Simulation summary

Within r²SCAN, Na2La2Ag(BO3)3 [Ima2, #46] is found to have a cell volume per atom of 13 A^3/atom.
Ba6Pb2Ti3SnO18 [Cm, #8] was studied in r²SCAN, where its cell volume per atom equals 14 A^3/atom.
Ca3Al2Sn2SiO12 [I4_1/acd, #142] (without spin polarization) was studied in r²SCAN, where its cell volume per atom equals 12 A^3/atom.
CsScO2 [P4/nmm, #129] was studied in r²SCAN, where its cell volume per atom equals 19 A^3/atom.
Within r²SCAN, KNaLaTaO5 [P4/nmm, #129] is found to have a cell volume per atom of 15 A^3/atom.
Ga8SbBr8Cl7 [P1, #1] was studied in rev-vdW-DF2, where its cell volume per atom equals 30 A^3/atom.
AgMg23W7ReO48 [P1, #1] was studied in r2SCANh, where its cell volume per atom equals 10 A^3/atom.
When MgCrO4 (Cmcm) is measured, the volume is 11.78 Å³/atom (diffraction). MgCrO4 [R-3c] was studied in r²SCAN, where its cell volume per atom equals 14 A^3/atom.
Hf2InB3 [P-3m1, #164] was studied in r²SCAN, where its cell volume per atom equals 13 A^3/atom.
Within r²SCAN, Mg3InTe4 [R-3m, #166] is found to have a cell volume per atom of 27 A^3/atom.
BaRh4Si3 [P4/mmm, #123] was studied in r²SCAN, where its cell volume per atom equals 18 A^3/atom.
YFe11Si [Imm2, #44] was studied in r²SCAN, where its cell volume per atom equals 13 A^3/atom.
Within r²SCAN, LuNiB4 [I4/mmm, #139] is found to have a cell volume per atom of 10 A^3/atom.
Within r2SCAN+rVV10, SbSe2 [C2/m] is found to have a cell volume per atom of 27 A^3/atom.
Mg3CdTe3S [R3m] was studied in HSE06+D3, where its cell volume per atom equals 30 A^3/atom.
Measurements on TaSe2 (P63/mmc) find a volume of 21.67 Å³/atom (diffraction). Within r2SCAN+D4, 4Hb-tantalum diselenide [P6_3/mmc, #194] is found to have a cell volume per atom of 22 A^3/atom.
Gd4O3(O2)3 [Cm, #8] was studied in r2SCAN+rVV10, where its cell volume per atom equals 13 A^3/atom.
Within r2SCAN+rVV10, Ca2ScSbN4 [P2/c, #13] is found to have a cell volume per atom of 13 A^3/atom.
Within r²SCAN, Cu3Ga4PS6 [R3] is found to have a cell volume per atom of 19 A^3/atom.
Within r²SCAN, Ti10Ge7 [P-31m] is found to have a cell volume per atom of 16 A^3/atom.
polytetrafluoroethylene [Pnma, #62] was studied in r2SCAN+rVV10, where its cell volume per atom equals 10 A^3/atom.
PdCu5AlAs2 [R3m, #160] was studied in r²SCAN, where its cell volume per atom equals 15 A^3/atom.
Within r²SCAN, HoWO4Br [P-1, #2] is found to have a cell volume per atom of 18 A^3/atom.
Within r²SCAN, Pd6PtAu2Cd9 [Cmmm, #65] is found to have a cell volume per atom of 17 A^3/atom.